First-principles data

[HSE] CsIrSe2 (space group #160): calculated Eg^dir = 2.181 eV
[AM05] ordered Sr0.25Ba0.75S (space group #166): calculated Eg^dir = 2.338 eV
[LDA] CaCdGe (space group #129): calculated Eg = 0.00 eV
[GGA-PBEsol] chalcopyrite CuGaTe2 (space group I-42d), +1.5% uniaxial strain along [110]: V/N = 26.9 Å³/atom
[GGA-PBEsol] CaSnF6 (space group #225): lowest zone-center optical phonon frequency (negative if imaginary) = -28.49 cm-1, mean high-frequency relative permittivity = 1.912, zero-frequency electronic refractive index (directional average) = 1.383, birefringence (ne − no) = 0.000
[PET-OMAD-S (machine-learned potential)] BeMg3S4 (space group #121): E_form = -1.31 eV/atom
[TPSS] AuBiTe2 (space group #166): N(E) within ~0.2 eV of EF = 0.378 states/eV per atom, average Fermi velocity = 8.082 10⁵ m/s
[r²SCAN] MgHgZn2S4 (space group #115): electron band mass = 0.20 m_e
[LMBJ] NaInI4 (space group I-4): calculated Eg^dir = 3.691 eV
[HSE] RuPt (space group #51): N(E) within ~0.2 eV of EF = 1.015 states/eV per atom, average Fermi velocity = 3.803 10⁵ m/s
[DD-RSH-CAM] bismuth oxyselenide (space group #139): calculated Eg = 1.11 eV
[PBEsol+D3(BJ)] LiICl2 (space group P63/mmc) (remark: doubtful: the cell is unstable against strain in DFT): elastic stiffness constant C11 = 36.03 GPa, elastic stiffness constant C12 = 12.23 GPa, elastic stiffness constant C13 = 16.09 GPa, elastic stiffness constant C33 = 117.2 GPa, elastic stiffness constant C44 = -11.54 GPa
[GAM] TaV2W2Mo (space group Amm2): calculated Eg = 0.00 eV
[MACE-MPA-0 (machine-learned potential)] AuCd (space group #62): V/N = 19.4 Å³/atom; vs expt.: AuCd (Pm-3m): volume 18.30 Å³/atom (diffraction)
[GGA-PBEsol] CaScPt2Zn (space group #119): bulk modulus = 100 GPa
[r²SCAN] Ag3Al5 (space group #25): N(E) within ~0.2 eV of EF = 0.277 states/eV per atom
[optB86b-vdW] ordered Mg0.5Hg0.5Te (space group #8): calculated Eg = 0.62 eV
[HSE] Ti2Ni3Al (space group #123): elastic stiffness constant C33 = 241.3 GPa, elastic stiffness constant C44 = 75.77 GPa, ν (Hill average) = 0.326
[r²SCAN] wolframite InTaO4 (space group P2/c): average In-site bond length (8 nearest neighbors) = 2.439 Å
[rSCAN] Nb4WCN4 (space group #187): calculated Eg = 0.00 eV
[r²SCAN] Mg2CdZnO4 (space group #115): mass density = 4.705 g/cc, average nearest-neighbor distance = 2.002 Å, cell parameter a = 3.307 Å, cell parameter along the c axis = 9.372 Å, average O-site bond length (4 nearest neighbors) = 2.030 Å
[GGA-PBEsol] Ag2ZnSiSe3S (space group P1): electron band mass = 0.13 m_e
[HISS] rhombohedral arsenic: calculated Eg = 0.00 eV; vs expt.: As (amorphous): band gap 1.18 eV (300 K)
[HSE06+D3(BJ)] Bi3AsO4F4 (space group P1): electron band mass = 0.63 m_e